Simulation summary

(112̄0) BiGaO₃ surface (No. 148), 10.3 Å film by optPBE-vdW → ionization energy 6.2 eV
In₆As₅Sb (No. 115) by LDA → theoretical energy separation between the highest filled and lowest empty states 0.000 eV
Co4Cu (I4/m), (110) surface, 11.7 Å film by SevenNet-l3i5 (machine-learned potential) → γ_surf 2.7 J/m²
Y₂Cu₂O₅ (No. 12) by GGA-PBEsol → formation energy -2.2 eV/atom; vs expt.: Y2Cu2O5 (Pna21): formation enthalpy -2210 kJ/mol (powder, 298.15 K)
Ge2AlTaO6 (R3), sheet, 2 layers by rev-vdW-DF2 → theoretical Eg (direct) 2.927 eV
PtNb₂S₄Se₂ (No. 12), 2D sheet, 1 layer by rVV10 → density of states N(E) averaged over approximately EF ± 0.2 eV 0.194 states/eV per atom
Ta2GaC MAX phase (P63/mmc) by HISS → density of states N(E) averaged over approximately EF ± 0.4 eV 0.268 states/eV per atom
Ce2Si7 (Cmmm), (110) surface, 22.8 Å film by HSE → vacuum work function 4.3 eV
TaNbMoP3 (Amm2), Zr substituting for Nb, 1 in 5 by PET-MAD-S 1.6 (machine-learned potential) → ΔE_sub -0.6 eV
Ta3W, (110) film, about 9 Å thick, with Mo for the outermost W by r²SCAN → theoretical band gap 0.0 eV
ScBr₂I (No. 12), 2D sheet, 2 layers by rVV10 → theoretical band gap 2.4 eV
(111) PuGe₃ surface (No. 221), 9.7 Å film by GGA-PBEsol (remark: not the ground state) → spin polarization around the Fermi energy 68.46 %, maximum atom-resolved spin moment 4.785 μB
TiNbCN (No. 12) by HSE → density of states N(E) averaged over approximately EF ± 0.4 eV 0.304 states/eV per atom
NiAgCu5 (R3m) by r²SCAN → magnetization M 0.0 Bohr magnetons per atom
(100) BaZnAlSi₂ surface (No. 119), 6.7 Å film by HSEsol → theoretical band gap 0.0 eV
(010) WAlO₄ surface (No. 14), 4.5 Å film by r²SCAN → γ_surf 1.1 J/m²
(112̄0) ScCuOS surface (No. 166), 5.4 Å film by r²SCAN+rVV10 → γ_surf 1.2 J/m²
WPd₃, film with its surfaces parallel to the (100) planes, about 9 Å thick ({0001} on the underlying hexagonal axes), with Pt for the outermost Pd by GGA-PBEsol → mean nearest-neighbor separation 2.646 angstrom, vertical height h between the lowest and highest atoms 6.824 angstrom, nearest-neighbor distance between a substituted site and the rest of the film 2.641 angstrom
Sc3VO6 (R3) by GGA-PBEsol → volume per atom 11 A^3/atom
MnNi₂Al₃, film with its surfaces parallel to the (110) planes, about 8 Å thick, with Ga for the outermost Al by LDA → magnetization M 0.5 Bohr magnetons per atom
(010) Hf₃Rh₂PdGaAl₂ surface (No. 38), 18.6 Å film by HSE (remark: doubtful: it includes the strain energy of another functional's geometry) → γ_surf 2.4 J/m²
TiMo₂S₅Se (No. 8), 2D sheet, 2 layers by HISS → theoretical Eg (direct) 0.704 eV
Sc₄GeSe₃ (No. 139), neutral native scandium interstitial, 32-atom cell, from the pure elements by r²SCAN → formation energy E_f 4.6 eV
ZrTiPd2Cu2In2 (P-4m2), Pb substituting for In (14-fold site), 1 in 8 by OFR2 (remark: doubtful: it includes the strain energy of another functional's geometry) → ΔE_sub 0.7 eV